Calculated properties

Task: estimate the B3LYP result for RbBa$_2$P$_5$O$_{15}$ (Pc, #7).
Answer: unit-cell parameter a 8.838 Å, lattice parameter b 7.459 Å, unit-cell parameter c 14.184 Å and beta 128.51 °

In experiments on V5O9 (P-1), a = 5.47 Å (four-circle X-ray diffraction, on the paper's own axes).
Task: estimate the optB86b-vdW result for Magnéli phase V$_5$O$_9$.
Answer: unit-cell parameter a 5.464 Å, lattice parameter b 7.009 Å, unit-cell parameter c 8.353 Å, unit-cell parameter α 69.20 °, beta 75.22 ° and unit-cell parameter γ 70.88 °

Measurements on Li2WO4 (R-3) find a = 14.361 Å (trigonal, 300 K, powder XRD).
Task: estimate the PBEsol result for Li$_2$WO$_4$-I.
Answer: unit-cell parameter a 14.358 Å and unit-cell parameter c 9.570 Å

Measurements on CsAg5Te3 (P42/mnm) find a = 14.672, c = 4.601 Å (diffraction).
Task: estimate the PBE+D3 result for CsAg$_5$Te$_3$ (P4$_2$/mnm, #136).
Answer: unit-cell parameter a 14.520 Å and unit-cell parameter c 4.516 Å

In the lab, K2Zn(CN)4 (Fd-3m) shows a = 12.54 Å (spinel).
Task: estimate the revTPSS result for spinel-type K$_2$Zn(CN)$_4$.
Answer: unit-cell parameter a 12.687 Å

As measured, NaAl11O17 (P63/mmc) has a = 5.594, c = 22.53 Å (β-alumina).
Task: estimate the optB86b-vdW result for NaAl11O17 (P63/mmc).
Answer: unit-cell parameter a 5.630 Å and unit-cell parameter c 22.694 Å

As measured, LuPd3 (Pm-3m) has a = 4.029 Å (diffraction).
Q: What does vdW-DF-cx give for AuCu3-type LuPd$_3$?
A: The unit-cell parameter a is 4.025 Å.

As measured, Cu2GeS4Zn (I-4) has a = 5.342, c = 10.51 Å (X-ray diffraction).
Q: What does BEEF-vdW give for kesterite-type Cu₂GeS₄Zn?
A: The unit-cell parameter a is 5.406 Å and the unit-cell parameter c is 10.699 Å.

In experiments on In2O3 (Ia-3), a = 10.117 Å (cubic bixbyite, single crystal, flux-grown).
Q: What does vdW-DF3-opt2 give for bixbyite In2O3 (Ia-3)?
A: The unit-cell parameter a is 10.208 Å.

Q: What does B3LYP give for α-FeP$_4$ (P2$_1$/c, #14)?
A: The unit-cell parameter a is 4.698 Å, the lattice parameter b is 13.841 Å, the unit-cell parameter c is 7.113 Å and the beta is 101.56 °.

In experiments on CuSO4 (Pnma), a = 8.396, b = 6.676, c = 4.827 Å (100 K, diffraction, on the paper's own axes).
Q: What does B3LYP give for CuSO$_4$ (Pnma, #62)?
A: The unit-cell parameter a is 8.442 Å, the lattice parameter b is 6.834 Å and the unit-cell parameter c is 4.990 Å.

In the lab, Pt (Fm-3m) shows a = 3.924 Å (291 K, X-ray diffraction).
Task: estimate the HSE06+D3 result for Pt.
Answer: unit-cell parameter a 3.883 Å